DFT results

nickeline (NiAs) [P63/mmc] by CHGNet 0.3.0 (machine-learned potential) => V/N 14.4 A^3/atom; vs experiment: volume 14.07 Å³/atom (diffraction)
Mg2Hf2Nb [No. 139] by DFT-PBEsol => V/N 20.8 A^3/atom
RbLiSiF6 [No. 149] by PET-MAD-S 1.6 (machine-learned potential) => V/N 14.5 A^3/atom
Ge13SiC2 [No. 8], -3% [001] uniaxial strain by DFT-HSE06 => V/N 19.2 A^3/atom
PbBiPO6 [No. 149] by DFT (LDA) => V/N 13.5 A^3/atom
RhNiAgIn3 [No. 38], (001) in-plane biaxial strain of -1% by DFT-PBEsol => V/N 16.6 A^3/atom
Hg3ZnSTe3 [No. 160] by Stillinger-Weber (force field) => V/N 30.0 A^3/atom
Sc6Ru3Au2 [No. 71] by PET-OMat-S (machine-learned potential) => V/N 18.8 A^3/atom